DFT results

trigonal SrMn2Bi2 (#164); DFT-r2SCAN; V/N: 30.1 Å^3/atom
monoclinic ZrTe3 (#11); DFT-PBE; V/N: 31.0 Å^3/atom [observed: volume = 28.95 Å³/atom (293 K, diffraction)]